Simulation summary

| Compound | Space group | Case | Functional | Mean atomic volume [Å^3/atom] | measured |
|---|---|---|---|---|---|
| LiLa4AuO8 | Cmmm | +4.5% uniaxial strain along [001] | r²SCAN+D3(BJ) | 14.9 | unstrained LiLa4AuO8 (Cmmm): volume = 14.80 Å³/atom (diffraction) |
| Cr2HfCN2 | P3m1 | - | SevenNet-l3i5 (machine-learned potential) | 9.9 | - |
| Nb2CrCu2O8 | C2/c | - | PBE+U | 11.4 | - |
| anatase-type zirconium(IV) oxide | I4_1/amd | uniaxially strained by -1% along [001] | PBEsol | 14.2 | unstrained ZrO2 (P21/c): volume = 11.88 Å³/atom (diffraction) |
| TiSiC2 | P3m1 | -0.5% biaxial strain in the (11-20) plane | PBEsol | 11.5 | - |
| A15 Nb3Al | Pm-3n | - | LDA | 16.7 | - |
| AlGa2N3 | Cc | -1% equibiaxial strain in (001) | PBE | 11.2 | - |
| CuAu-type copper indium ditelluride | - | - | PBEsol | 29.7 | CuInTe2 (I-42d): volume = 29.33 Å³/atom (diffraction) |
| WZ indium monophosphide | - | - | PBEsol | 25.3 | InP (F-43m): volume = 25.41 Å³/atom (diffraction) |
| Co6NbMo | P4/mmm | - | PBEsol | 11.3 | - |
| ordered Mg0.5Zn0.5Se | P3m1 | - | SevenNet-l3i5 (machine-learned potential) | 25.4 | - |
| GeSiCSn | P3m1 | -1.6% uniaxial strain along [11-20] | LDA | 17.5 | - |
| In2GaP2As | P3m1 | - | PBE | 25.5 | - |
| rock-salt lithium bromide | Fm-3m | - | r2SCAN | 20.3 | volume = 20.81 Å³/atom (diffraction) |
| niobium monoarsenide | I4_1md | - | PBE | 17.7 | volume = 17.39 Å³/atom (diffraction) |
| L12 CuAu3 | - | - | PBEsol | 16.0 | volume = 15.58 Å³/atom (diffraction) |
| AuTe2Cl | Cmcm | uniaxially strained by +0.5% along [100] | PBE | 28.4 | unstrained AuTe2Cl (Cmcm): volume = 26.16 Å³/atom (diffraction) |
| InBN2 | P3m1 | - | PBEsol | 10.3 | - |
| ordered W0.5Mo0.5O3 | P4/mmm | - | r2SCAN | 13.6 | - |
| Hf3CN2 | C2/m | - | PBE | 12.0 | - |
| InGaBi2 | P-4m2 | - | LDA | 33.5 | - |
| ordered Cu3Al0.5Ga0.5 | Pmm2 | under 15 GPa pressure | PET-OMAD-S (machine-learned potential) | 11.0 | - |
| elpasolite cesium lithium lanthanum chloride | - | under 4 GPa pressure | PET-OMat-S (machine-learned potential) | 27.5 | - |
| ordered InGa0.5Al0.5O3 | P-6m2 | uniaxially strained by +2% along [0001] | MACE-MPA-0 (machine-learned potential) | 11.7 | - |
| cubic perovskite barium zirconium oxide | - | Amm2 symmetry before relaxation | LDA | 14.3 | volume = 14.73 Å³/atom (diffraction) |
| Ru3Nb2Ta | P4/mmm | -2.4% equibiaxial strain in (100) | PBE | 15.7 | - |
| AlGaInN3 | P3m1 | +1.5% equibiaxial strain in (0001) | PBE | 13.1 | - |
| AlBaSiH | P3m1 | +2% equibiaxial strain in (10-10) | PET-OMAD-S+D3(BJ) (machine-learned potential) | 20.0 | - |
| ordered TaW0.5Mo0.5P2 | Pmm2 | uniaxially strained by +0.5% along [100] | PBEsol | 14.9 | - |
| Ge2SiN4 | Cc | - | PBE | 11.1 | - |
| barium magnesium tetrafluoride | R-3m | - | PBE | 15.5 | BaMgF4 (Cmc21): volume = 14.53 Å³/atom (250 K, diffraction) |
| ordered Cd0.6Hg0.4S | I-4m2 | - | Stillinger-Weber (force field) | 25.0 | - |